Calculated properties

formula  space group  case  functional  remark  result  observed
Mg1 O9 Sb2 Sr3  P-3m1  electrons as charge carriers  r²SCAN with spin–orbit coupling  -  Seebeck coefficient at 600 K and a carrier concentration of 1e+18 cm⁻³ -430 μV K⁻¹; Seebeck coefficient at 600 K and a carrier concentration of 1e+19 cm⁻³ -238 μV K⁻¹; Seebeck coefficient at 600 K and a carrier concentration of 1e+20 cm⁻³ -85 μV K⁻¹  -
Au2 S4 Sn1 Sr1  I222  electrons as charge carriers  r²SCAN with spin–orbit coupling  -  Seebeck coefficient at 300 K and a carrier concentration of 1e+18 cm⁻³ -386 μV K⁻¹; Seebeck coefficient at 300 K and a carrier concentration of 1e+19 cm⁻³ -196 μV K⁻¹; Seebeck coefficient at 300 K and a carrier concentration of 1e+20 cm⁻³ -59 μV K⁻¹; Seebeck coefficient at 300 K and a carrier concentration of 1e+21 cm⁻³ -35 μV K⁻¹  -
As1 Fe1 Ni1  Pm  -  DFT (r2SCAN)  has imaginary modes; without LO-TO splitting  highest-frequency Γ mode without LO–TO splitting 291 cm^-1  -
A15 Ta3Sn  -  -  DFT (r2SCAN)  -  mean atomic volume 18.5 Å^3/atom  volume = 18.36 Å³/atom (diffraction)
λ-NdBO3  -  600 K  DFT (r2SCAN)  -  lattice heat conductivity 2.2 W m-1 K-1; monoisotopic lattice thermal conductivity 2.4 W m-1 K-1; lattice thermal conductivity at a grain size of 100 nm 1.9 W m-1 K-1; lattice thermal diffusivity 0.72 mm²/s; CV 3.01 MJ/(m³ K); heat-capacity-weighted anharmonic phonon linewidth as a percentage of frequency 6.1  -
KLi6BiO6  R-3m  -  DFT (r2SCAN)  without LO-TO splitting  highest-frequency Γ mode without LO–TO splitting 595 cm^-1  -
S5 Y2 Zr1  Pnma  600 K  DFT (r2SCAN)  -  50% thermal conductivity accumulation frequency 50 cm^-1; 90% thermal conductivity accumulation frequency 144 cm^-1  -
Mn3TiS6  R3  at 300 K  DFT (r2SCAN)  metallic, and in good metals electrons carry most of the heat; the lattice part leaves out scattering by electrons, so may be too high  lattice thermal conductivity along the a axis 2.7 W m-1 K-1; phonon thermal conductivity along b 2.7 W m-1 K-1; lattice thermal conductivity along the c axis 3.6 W m-1 K-1  -
As4 Hf1 Ni4 Ti2  Pm  valence-band holes  r²SCAN with spin–orbit coupling  The undoped crystal's own electrons and holes change the coefficient by 10 μV/K or more up to 10²⁰ per cm³ at 300 K, up to 10²¹ at 600 K and up to 10²¹ at 900 K, and the second set's often at heavier doping and lower temperature too. Those values, of which some even have their sign reversed, hang on the overlap, and on giving electrons and holes the same relaxation time. r2SCAN can close a real gap. HSE06 gives these bands no gap  Seebeck coefficient at 300 K and a carrier concentration of 1e+18 cm⁻³ -4 μV K⁻¹; Seebeck coefficient at 300 K and a carrier concentration of 1e+19 cm⁻³ -3 μV K⁻¹; Seebeck coefficient at 300 K and a carrier concentration of 1e+20 cm⁻³ 2 μV K⁻¹; Seebeck coefficient at 300 K and a carrier concentration of 1e+21 cm⁻³ 27 μV K⁻¹  -
Mg2Pd3O8  C2/m  at 600 K  DFT (r2SCAN)  -  κ-weighted median phonon group velocity for transport along the most conductive direction 3.1 km s⁻¹; median τph (heat carriers, highest-κ direction) 11 ps  -
Na2PdO3  C2/m  at 600 K  DFT (r2SCAN)  -  median speed of heat-carrying phonons along the lowest-κ direction 2.2 km s⁻¹; median phonon scattering time for heat-carrying modes in the direction of poorest heat conduction 4.9 ps  -
Pb8Cd(BO3)6  R-3  -  DFT (r2SCAN)  -  frequency ω of the strongest infrared-active mode 1210 cm^-1; IR intensity of the most intense mode 14662 km/mol; total integrated IR intensity 28013 km/mol; highest longitudinal-optic (LO) polar mode frequency 1304 cm^-1  -